Calculations on an iron dopant on a platinum site (FePt) in L1₂-ordered Pt$_3$Ag (substitution level 1/24) with r²SCAN-L yield a density of states within about 0.4 eV of the Fermi energy of 0.831 states/eV per atom, a spin polarization P close to the Fermi level of -0.93 %, a total magnetic moment per cell of 4.553 μ_B and a maximum site-projected spin moment of 3.319 μ_B.

With r2SCAN, we obtain for a neutral Ag vacancy (next to 8 Ag, 2 Au and 1 Sn) in Au3Ag7Sn [P3m1] (33-atom cell, from the pure elements) a defect formation enthalpy ΔH$_f$ of 0.61 eV.

With LDA, we obtain for a strontium dopant on a calcium site (SrCa) in CaPd$_4$Bi$_2$ [P4$_2$/mnm] (substitution level 1/4) (remark: doubtful: it includes the strain energy of another functional's geometry) a substitutional energy of -0.20 eV.

With HSE06@PBE, we obtain for a two-dimensional (2D) nanosheet of Sn$_2$PtS$_6$ [C2/m] (2-layer-thick film) an ionization potential of 6.90 eV.

Calculations on ScRu$_2$CoGa$_4$ [R-3m] with r2SCAN yield a unit cell dimension a of 4.244 angstrom, a cell parameter along the c axis of 21.67 angstrom, a mass density of 8.620 g/cm^3, a mean nearest-neighbor separation of 2.523 angstrom and a shortest nearest-neighbor distance of 2.445 angstrom.

With PET-OMat-S (machine-learned potential), we obtain for a silicon dopant on a nitrogen site (SiN) (site 3 of 7) in Y$_3$Sc$_4$N$_7$ [Imm2] (substitution level 1/14) a substitutional energy of 5.34 eV.

Calculations on the (10-10) surface of CaSn$_2$Te$_3$ [P-3m1] (3.9 Å thick) with r²SCAN+rVV10 yield a calculated bandgap of 0.72 eV.

Calculations on a neutral nickel vacancy (VNi) (next to 6 Ir and 6 Ni) in Ir$_4$Ni$_5$ [I4/mmm] (27-atom supercell, Ni-rich conditions) with PET-OMat-S (machine-learned potential) yield a defect formation enthalpy ΔH$_f$ of 1.61 eV.

With PBEsol, we obtain for the (001) surface of HfTi$_4$N$_4$ [I4/m] (6.3 Å thick) a workfunction of 2.74 eV.

With HISS, we obtain for a (100)-oriented film of Rh$_3$Sn$_4$ (ca. 12 Å thick, outermost rhodium exchanged for copper) a calculated bandgap of 0.00 eV.

Calculations on Mn substituting for Ti (site 1 of 4) in HfTiC2 [R3m] (25% Mn) with PBEsol yield a density of states within about 0.4 eV of the Fermi energy of 0.232 states/eV per atom, a spin polarization P close to the Fermi level of 2.94 %, a total magnetic moment per cell of 2.455 μ_B and a maximum site-projected spin moment of 2.259 μ_B.

Calculations on a neutral magnesium vacancy (VMg) (site 2 of 3) in Mg$_5$Pd [P4/mmm] (24-atom supercell, Pd-rich conditions) with rMS-RPBEl (remark: doubtful: it includes the strain energy of another functional's geometry) yield a defect formation enthalpy ΔH$_f$ of 1.31 eV.

With LDA, we obtain for a nickel dopant on a gallium site (NiGa) (6-fold site) in β-Ga$_2$O$_3$ [C2/m] (x_Ni = 8.33%) (remark: doubtful) a calculated widest DOS gap near the Fermi level E$_F$ of 0.358 eV. As measured, undoped Ga2O3 (beta, monoclinic, C2/m) has a band gap of 4.85 eV.

Calculations on In$_2$Ga$_8$P$_5$Sb$_5$ [Cm] with r2SCAN yield a unit cell dimension a of 34.11 angstrom, a b of 4.157 angstrom and a cell parameter along the c axis of 7.224 angstrom.

Calculations on a fluorine dopant on an oxygen site (FO) (2-fold site) in MnHfAs$_2$O$_8$ [I-4m2] (substitution level 1/24) with HSE06 (remark: not the ground state) yield a calculated widest DOS gap near the Fermi level E$_F$ of 1.802 eV, a calculated energy separation between the highest filled and lowest empty states of 1.802 eV, a total magnetic moment per cell of 16 μ_B and a maximum site-projected spin moment of 4.503 μ_B.

Calculations on NbVAu10 [C2/m] with MACE-MPA-0 (machine-learned potential) (remark: not the ground state) yield a Hill shear modulus of 28.21 GPa, a Hill-averaged Young's modulus of 79.13 GPa, an ω$_{max}$(Γ) of the simulation cell of 153.4 cm⁻¹, a mixing energy relative to NbAu$_5$ and VAu$_5$ in the Cmmm structure of 2.106 meV per atom, a VRH Poisson's ratio of 0.403 and a longitudinal sound speed in the polycrystalline material of 3.250 km/s.

With vdW-DF-cx, we obtain for the (110) surface of In$_2$V$_2$O$_7$ [C2/m] (5.1 Å thick) a net magnetization of 0.00 μB per atom.

Calculations on the (100) surface of MoNi5 [Cmmm] (5.3 Å film) with EAM (force field) yield a surface formation energy of 1.85 J m-2.

With HISS+SOC, we obtain for the (001) surface of RbSb$_2$Se$_4$ [P-1] (9.3 Å thick) a calculated bandgap of 2.59 eV.

With PBEsol, we obtain for a neutral K interstitial in KAgZrF6 [P312] (27-atom cell, from the pure elements) a defect formation enthalpy ΔH$_f$ of -1.92 eV.

With r2SCAN, we obtain for a (11-20)-oriented film of Sc$_2$Ag$_2$C (approximately 10 Å thick, indexed in the ordered unit cell, with Hf on the outermost Sc sites) a density of states within about 0.2 eV of the Fermi energy of 0.523 states/eV per atom.

Calculations on the (110) surface of TiPdZnAl [F-43m] (4.4 Å thick) with MS-PBEl (remark: doubtful: it includes the strain energy of another functional's geometry) yield a surface formation energy of 1.54 J m-2.

With N12, we obtain for the (101) surface of Fe4CoSi [P4/mmm] (10.6 Å film) a density of states within about 0.2 eV of the Fermi energy of 0.767 states/eV per atom, a spin polarization P close to the Fermi level of -43.59 % and a maximum site-projected spin moment of 2.806 μ_B.

With r²SCAN+SOC, we obtain for a neutral germanium-on-tantalum antisite (GeTa) in YTaGe [I4/mmm] (30 atoms per supercell) a density of states within about 0.4 eV of the Fermi energy of 0.740 states/eV per atom.

Calculations on the (101) surface of Mg$_2$TiAu$_3$ [P4/mmm] (9.1 Å thick) with PBEsol yield a net magnetization of 0.00 μB per atom.

Calculations on a neutral gallium vacancy (VGa) (site 1 of 8) in ordered GaSe$_{0.375}$S$_{0.625}$ [P1] (32 atoms per supercell) with r²SCAN+D3(BJ)-ATM (remark: doubtful) yield a total magnetic moment per cell of 1 μ_B.

Calculations on Ca$_4$In$_2$O [I4$_1$/amd] with r2SCAN yield a unit cell dimension a of 4.918 angstrom, a cell parameter along the c axis of 27.66 angstrom, a mass density of 4.031 g/cm^3, a mean nearest-neighbor separation of 2.633 angstrom and a shortest nearest-neighbor distance of 2.343 angstrom.

Calculations on ZnCd$_2$Hg$_2$Se$_2$Te$_3$ [Cm] with PET-OMAD-S (machine-learned potential) yield an incompressibility of 45 GPa.

Calculations on a neutral silicon vacancy (VSi) (site 1 of 4) in ordered Sr$_{1.25}$Ca$_{0.75}$Si [Pm] (24-atom cell, μ$_i$ = μ$_i$(pure element)) with r2SCAN yield a defect formation enthalpy ΔH$_f$ of 2.88 eV.

Calculations on a neutral indium-on-magnesium antisite (InMg) in MgRh$_2$In [P4/mmm] (32-atom cell, μ$_i$ = μ$_i$(pure element)) with r2SCAN yield a defect formation enthalpy ΔH$_f$ of -0.06 eV.

Calculations on the (100) surface of Nb$_2$MoGa$_2$ [P4/mbm] (13.5 Å thick) with MVS yield a density of states within about 0.2 eV of the Fermi energy of 0.567 states/eV per atom.

With r²SCAN+rVV10, we obtain for the (001) surface of W$_2$Mo$_8$Cr [C2/m] (13.4 Å thick) a surface formation energy of 4.10 J m-2.